| Compound | Symmetry | System | experimental value | Method | Photon energy at which the absorption coefficient reaches 10 μm⁻¹ [eV] | Optical reflectance for 589 nm light [%] | Refractive index at a wavelength of 589 nm | Extinction coefficient at 589 nm | Refractive index at a wavelength of 193 nm | Extinction coefficient at 193 nm |
|---|---|---|---|---|---|---|---|---|---|---|
| NaLiRaSnSe4 | I-4 | - | - | GGA-PBEsol | 2.459 | 26.47 | 3.114 | 0.127 | 1.697 | 2.005 |
| NaGaTe2 | P-4m2 | biaxial ε∥ = -1%, (001) plane | - | HLE17 | 2.701 | 20.65 | 2.661 | 0.105 | 2.243 | 1.520 |
| CoGaO3 | P63/mmc | - | - | GGA-PBEsol | 1.157 | 26.14 | 2.691 | 0.975 | 1.175 | 1.141 |
| AgGaOS | P21/c | - | - | HSE | 3.557 | 18.99 | 2.538 | 0.121 | 2.445 | 1.352 |
| chalcopyrite MgSiP2 | I-42d | +0.5% uniaxial strain along [100] | - | r²SCAN | 3.095 | 27.21 | 3.181 | 0.002 | 1.825 | 2.493 |
| Cd3GeS3Te | Amm2 | - | - | r²SCAN | 2.301 | 29.76 | 3.376 | 0.275 | 1.887 | 1.737 |
| ordered Sn0.5Ge0.5O2 | I-4 | - | - | CAM-B3LYP | 8.117 | 3.938 | 1.495 | 0.000 | 1.627 | 0.000 |
| Li2Ge2S3 | C2/m | lattice parameters set to Li2Ge2Se3 values | - | GGA-PBEsol | 1.765 | 42.77 | 4.263 | 1.448 | 1.547 | 1.665 |
| Cu2BiScSe4 | Amm2 | - | - | r²SCAN | 1.440 | 37.35 | 3.637 | 1.312 | 1.559 | 1.579 |
| WAlS4 | C2/m | - | - | r²SCAN | 1.133 | 42.45 | 3.340 | 2.092 | 2.419 | 1.657 |
| rhombohedral lanthanum aluminate | - | [0001], [11-20] shear strain component = +4.5% | unstrained LaAlO3 (R-3c): refractive index = 2 (at 1240 nm, spectroscopic ellipsometry) | HSE12s | 6.465 | 11.38 | 2.018 | 0.000 | 2.691 | 0.113 |
| CuGa4AlTe8 | P-42m | under uniaxial strain of +3% in the [001] direction, other dimensions fixed | - | r²SCAN | 1.851 | 32.80 | 3.512 | 0.740 | 1.538 | 2.217 |